CeRh2As2 (P4/nmm): calculated and measured properties

Band gap. Calculations give 0.00 eV with DFT-r2SCAN and 0.00 eV with DFT-PBE. Experiment gives 0 eV (tetragonal CaBe2Ge2-type, metallic, no gap).

Lattice constant c. Calculations give 9.975 Å with DFT-PBE. In the lab it is 9.85 Å (CaBe2Ge2 type), 9.865 Å (CaBe2Ge2-type tetragonal, 300 K, x-ray diffraction), 9.861 Å and 9.862 Å (tetragonal CaBe2Ge2-type, 294 K, powder x-ray diffraction with LaB6 standard).

Lattice constant a. Calculations give 4.284 Å with DFT-PBE. Measurements give 4.283 Å (CaBe2Ge2-type tetragonal, 300 K, x-ray diffraction), 4.28 Å and 4.28 Å (tetragonal CaBe2Ge2-type, 294 K, powder x-ray diffraction with LaB6 standard).